DFT results

## Hf2OsH2 (space group I4/mmm)
r2SCAN meta-GGA results
density of states at the Fermi level with spin-orbit coupling: 0.12 per eV per atom
cohesive energy per atom with spin-orbit coupling (SOC): 5.56 eV atom⁻¹

## C9H6O3OsTe (space group P21/c)
r2SCAN+rVV10 results
calculated minimum direct energy gap: 3.04 eV
calculated band gap with SOC: 2.87 eV

## Co3SnB (space group Pm-3m)
r2SCAN meta-GGA results
local magnetic moment on Co: 1.01 μB
local magnetic moment on B: -0.07 μB

## La2Al3Ge (space group R-3m)
r2SCAN meta-GGA results
La 5d projected DOS at the Fermi level (states/eV per La atom): 0.70
La 4f projected DOS at the Fermi level (states/eV per La atom): 0.10
Al 3p projected DOS at the Fermi level (states/eV per Al atom): 0.19
Ge 4s projected DOS at the Fermi level (states/eV per Ge atom): 0.067
Ge 4p projected DOS at the Fermi level (states/eV per Ge atom): 0.19

## BaV2F6 (space group P-31m)
r2SCAN+U results
calculated VBM–CBM gap: 2.48 eV

## ScZrMnCo3 (space group R3m)
r2SCAN meta-GGA results
reflectivity for light of wavelength 450 nm: 57 %
reflectivity for light of wavelength 550 nm: 59 %
reflectivity for light of wavelength 633 nm: 59 %
reflectivity for light of wavelength 650 nm: 59 %

## BaBiPuO6 (space group P-31c)
r2SCAN meta-GGA results
energy offset ΔE to the next same-spin valence band: 0.00 eV

## NpCl4 (space group I41/amd)
r2SCAN+U results
volume: 26.4 Å3/atom
measured: volume = 25.38 Å³/atom (diffraction)